Simulation summary

BaAg2SnSe4 [I222] by DFT-PBE → volume 30 Å³ per atom; vs lab value: volume 27.81 Å³/atom (298 K, diffraction)
PtNiGeSi [P2$_{1}$/m], -0.75% biaxial strain parallel to (100) by PET-OMAD-S (machine-learned potential) → energy relative to the unstrained cell 0.964 meV/atom, mean in-plane stress, positive in tension -1.486 GPa
YSc$_{2}$GaN$_{4}$ [I$\bar{4}$m2] by DFT-PBE → density 5.213 g/cm³, mean distance to the nearest neighbour 2.248 Å, lattice constant a 4.616 Å, lattice constant c 9.106 Å, mean distance from the Ga site to its 6 nearest neighbours 2.303 Å
PdPtSi2 [Pmn21], +2% biaxial strain in the (001) plane by PET-OMAD-S (machine-learned potential) → volume 15 Å³ per atom
SrSn$_{2}$ [P4$_{3}$32] by PET-MAD-S 1.6 (machine-learned potential) → formation energy -0.4 eV per atom
Co$_{3}$NiSi$_{8}$ [Cmmm], under 10 GPa pressure by DFT-PBE → volume 12 Å³ per atom
Sr2SiCO6 [R32], on the lattice of Ca2SiCO6 by HSE06@PBE → calculated band gap 5.7 eV
L12-ordered Cu$_{3}$Ag, -1% biaxial strain parallel to (001) by PET-OMat-S (machine-learned potential) (remark: without LO-TO splitting) → highest zone-center phonon 221 cm⁻¹
B2 SiRu by revTPSS → volume 12 Å³ per atom
Zr$_{2}$WAlN$_{4}$ [Cm] by DFT-PBEsol → formation energy -1.1 eV per atom
BN [P6$_{3}$/mmc], -1% biaxial strain parallel to (0001) by GFN1-xTB (tight binding) → volume 9 Å³ per atom; vs lab value: unstrained BN (P63/mmc): volume 9.04 Å³/atom (diffraction)
SnSi$_{4}$C$_{5}$ [P3m1], (0001)-plane biaxial strain: +1.5%, cell clamped out of plane by vdW-DF-C09 → hole mass (harmonic mean over directions) 0.572 m_e
BiNbO4 [P-1] by DFT-PBEsol → formation energy -2.2 eV per atom
Zn$_{2}$SnGeO$_{6}$ [R3], -0.75% biaxial strain parallel to (0001) by DFT-r2SCAN → calculated band gap 1.8 eV
matlockite-type SrFCl [P4/nmm] by PW91 → volume 20 Å³ per atom; vs lab value: volume 19.74 Å³/atom (diffraction)
Pd$_{3}$Ni$_{3}$GeSi$_{2}$ [P$\bar{6}$], +1.5% biaxial strain parallel to (0001) by SevenNet-l3i5 (machine-learned potential) → volume 13 Å³ per atom
MoP [P$\bar{6}$m2], +3.6% biaxial strain parallel to (0001) by DFT-PBEsol → volume 15 Å³ per atom; vs lab value: unstrained MoP (P-6m2): volume 14.35 Å³/atom (diffraction)
RbKRhF$_{6}$ [F$\bar{4}$3m], uniaxial strain ∥ [001]: +1.5% by DFT-PBEsol → density 3.805 g/cm³, mean distance to the nearest neighbour 2.157 Å, shortest distance from Rb to its first shell of neighbours 2.963 Å, longest distance from Rb to its first shell of neighbours 2.990 Å
LiY$_{3}$Pd$_{2}$Mg$_{2}$ [R$\bar{3}$m] by DFT-PBE → density 4.653 g/cm³, mean distance to the nearest neighbour 2.874 Å, lattice constant a 4.483 Å, lattice constant c 32.92 Å, mean distance from the Mg site to its 6 nearest neighbours 2.756 Å
Ru$_{5}$Si$_{3}$ [Pbam], +0.8% biaxial strain parallel to (001) by DFT-PBEsol (remark: doubtful: the average over energy may be far from the value at the Fermi level itself, and can even change the other way) → density of states within about 0.4 eV of the Fermi level 0.733 states/eV per atom
TiTaNbC$_{3}$ [Pm] by WC → density of states within about 0.4 eV of the Fermi level 0.327 states/eV per atom
wurtzite InSb by DFT-PBEsol → lowest optical phonon at the zone centre (negative if imaginary) 28.51 cm⁻¹
HfZr$_{3}$O$_{8}$ [P4/mmm], under 5 GPa pressure by DFT-PBEsol → volume 11 Å³ per atom
PdNi$_{5}$Al$_{6}$ [C2/m], (010)-plane biaxial strain: +1.5%, cell clamped out of plane by SevenNet-l3i5 (machine-learned potential) → energy relative to the unstrained cell 5.513 meV/atom, mean in-plane stress, positive in tension 4.571 GPa